| formula | space group | system | experimental value | functional | remark | result |
|---|---|---|---|---|---|---|
| cubic In4 Mn1 | Im-3m | - | - | SCAN | - | magnetic moment 0.0 μ_B/atom |
| tetragonal Ba1 Ca1 O6 Sn2 | P4/mmm | - | - | PET-OMat-S (machine-learned potential) | without LO-TO splitting | highest-frequency Γ mode without LO–TO splitting 735 1/cm |
| SnCSi2O8 | Imm2 | - | - | r2SCAN | - | volume 10 Å^3/atom |
| tetragonal Co2 Fe1 Ni1 | P4/mmm | (100) biaxial strain, ε = -0.5% | - | PBE | - | magnetic moment 1.6 μ_B/atom |
| tetragonal Cl1 I1 Na6 O2 | P4/mmm | - | - | MACE-MPA-0 (machine-learned potential) | - | volume 21 Å^3/atom |
| hexagonal C2 Ga1 Nb1 | P6<sub>3</sub>mc | (11-20)-plane biaxial strain: +3%, cell clamped out of plane | - | PBEsol | - | electron band mass 0.37 m_e |
| BaCd2P2 | P-3m1 | +0.5% biaxial strain in the (11-20) plane | unstrained BaCd2P2 (P-3m1): band gap = 1.46 eV (powder, photoluminescence) | WC | - | calculated minimum direct band gap 0.473 eV |
| tetragonal Al1 Ga2 N3 | I-4m2 | +4.5% shear deformation between [100] and [001] | - | PBEsol | - | lowest zone-center optical phonon frequency (negative if imaginary) 172.4 1/cm; orientationally averaged electronic relative permittivity ε<sub>r</sub>,∞ 5.431; orientationally averaged refractive index in the long-wavelength limit 2.331 |
| trigonal Mn1 Ni1 P2 | P-3m1 | - | - | SevenNet-l3i5 (machine-learned potential) | - | volume 13 Å^3/atom |
| B2 RuTi | - | - | - | r2SCAN | without LO-TO splitting | highest-frequency Γ mode without LO–TO splitting 228 1/cm |
| monoclinic B2 N6 Sc3 Y1 | Cm | - | - | r2SCAN | - | electron band mass 1.27 m_e |
| cubic B1 Gd1 Ni3 | Pm-3m | - | - | PBEsol | - | volume 13 Å^3/atom |